Calculated properties

Q: What does HSE06 give for a (010) slab of RhPd₅ (space group No. 65) (11.6 Å thin film)?
A: The WF is 4.99 eV.

Q: What does r2SCAN give for chlorine substituting for sulfur (site 1 of 2) in Nb₂S (space group No. 12) (1-in-12 replacement)?
A: The substitution energy E_sub is 1.60 eV.

Q: What does r2SCAN+SOC give for Au₃Zn (space group No. 166)?
A: The DOS within ~0.4 eV of E_F is 0.271 states/eV per atom.

Q: What does r2SCAN give for HgZnSeTe (space group No. 156)?
A: The V/N is 29.0 Å³ per atom.

Task: estimate the r2SCAN+rVV10+SOC result for aluminum substituting for tin in SnZrNb₂S₈ (space group No. 156) (1-in-4 replacement) (remark: doubtful: it includes the strain energy of another functional's geometry).
Answer: substitution energy E_sub -1.13 eV

Q: What does DSH give for selenium substituting for beryllium in BeO (space group No. 136) (3.12% Se-doped)?
A: The calculated width of the largest electronic gap close to E_F is 5.314 eV and the calculated gap between the highest occupied and lowest unoccupied levels is 5.314 eV.
In experiments on undoped BeO (wurtzite, P63mc), the band gap is 10.6 eV.

Q: What does SCAN+rVV10 give for YAu (space group P21/m)?
A: The DOS within ~0.4 eV of E_F is 0.663 states/eV per atom.

Task: estimate the r2SCAN result for B4Si4Ge4As3P (space group P2) (remark: doubtful: the gap is so narrow that the bands may be inverted).
Answer: CBM effective mass 0.32 m_e

Q: What does MS1 give for a (110) slab of Mo₈Cr (space group No. 139) (13.1 Å thin film) (remark: doubtful: it includes the strain energy of another functional's geometry)?
A: The surface energy per unit area is 3.02 J/m².

Q: What does r2SCAN give for PdHgRh2O6 (space group Cmmm)?
A: The DOS within ~0.4 eV of E_F is 0.626 states/eV per atom.

Task: estimate the WC result for a (110) slab of TiMnRuAl (space group No. 216) (4.2 Å thin film) (remark: doubtful).
Answer: WF 4.20 eV

Q: What does HSE06 give for a neutral magnesium-on-copper antisite defect (site 2 of 2) in MgCu₆Al (space group No. 187) (24 atoms/cell)?
A: The DOS within ~0.4 eV of E_F is 0.248 states/eV per atom.